Computed values

PBEsol gives Ag3TlBi2O6 (space group C2/m) (remark: doubtful: the cell and its end members may not have kept one structure) a mixing enthalpy with respect to R-3m AgTlO2 and R-3m AgBiO2 of -16.54 meV atom⁻¹.
PBEsol+D3(BJ) predicts that PbMg4Se5 (space group Imm2) (remark: doubtful: it includes the strain energy of another functional's geometry) has an enthalpy of formation of -1.0 eV per atom.
r2SCAN predicts that Al5N2P2As (space group R3m, No. 160) (uniaxial strain ε = -3% along [1-100]) (remark: without LO-TO splitting) has a highest-frequency Γ mode without LO–TO splitting of 726 cm-1.
PET-OMat-S (machine-learned potential) predicts that InGa5Sb4As2 (space group P1, No. 1) has a lowest zone-centre optic mode frequency (negative when imaginary) of 40.13 cm-1.
HSE06 gives the lanthanum silver telluride LaAgTe2 (space group P-42_1m, No. 113) a m_e* of 0.33 m_0.
r2SCAN gives Hf2BTe (space group R-3m, No. 166) an electronic DOS in a window of about ±0.2 eV centered on the Fermi energy of 0.386 states/eV per atom, a Fermi velocity averaged over the Fermi surface of 5.480 10⁵ m/s, a Drude ħω_p (rms average over x, y and z) of 4.172 eV, a ħω_p,ab of 4.992 eV, a Drude ħω_p (c-axis component) of 1.539 eV and a mean ρ_0 × λ over crystal directions of 16.47 10⁻¹⁶ Ω m².
PBEsol gives Cd4SnS3Se2 (space group Imm2, No. 44) (constrained to the Pb4SnS3Se2 lattice) (remark: without LO-TO splitting) a highest-frequency Γ mode without LO–TO splitting of 241 cm-1.
PET-OMat-S+D3(BJ) (machine-learned potential) predicts that RuAsTe (space group P21/c) has an atomic volume of 20 Å³ per atom.
r2SCAN predicts that ordered Ba0.5Ca0.5Sr2InO (space group I4/mmm, No. 139) (remark: without LO-TO splitting) has a highest-frequency Γ mode without LO–TO splitting of 303 cm-1.
r2SCAN predicts that PdNiGe (space group P4/nmm) (-1% uniaxial strain along [001]) has an intrinsic resistivity at 300 K of 11 μΩ-cm.
PBEsol predicts that Ga2NAs (space group R3m, No. 160) has a bulk modulus B of 96 GPa.
PET-MAD-S 1.6 (machine-learned potential) predicts that ordered TlCd0.5Zn0.5F3 (space group Fm-3m, No. 225) has an enthalpy of formation of -2.3 eV per atom.
PBEsol gives In2Ga3N3As2 (space group R3m, No. 160) an isotropic shear modulus μ (Hill approximation) of 41.01 GPa, a polycrystalline Young's modulus (Hill) of 107.7 GPa, an elastic stiffness c11 of 154.1 GPa, an elastic stiffness c12 of 61.63 GPa, an elastic stiffness c13 of 56.86 GPa and an elastic stiffness c33 of 215.0 GPa.
r2SCAN gives ordered Mg0.5Zn0.5O (space group P-4m2, No. 115) ((001) biaxial strain, ε = +1%) an isotropic average of the lattice thermal conductivity tensor at 300 K of 32.31 W m-1 K-1, a phonon thermal conductivity κ_ph in the plane normal to c at 300 K of 37.12 W m-1 K-1, a κ_ph ∥ c at 300 K of 22.70 W m-1 K-1 and a directionally averaged lattice thermal conductivity at 300 K without isotope scattering of 34.55 W m-1 K-1.
r2SCAN gives ordered In0.8Al0.2As0.2Sb0.8 (space group R3m, No. 160) an atomic volume of 33 Å³ per atom.
rVV10 gives 1T-PdS2 (space group P-3m1, No. 164) (constrained to the PdSe2 lattice) (remark: without LO-TO splitting) a highest-frequency Γ mode without LO–TO splitting of 279 cm-1. Measurements on PdS2 (Pbca) find a highest zone-centre phonon of 482 cm⁻¹ (film, 10 nm, polarized Raman).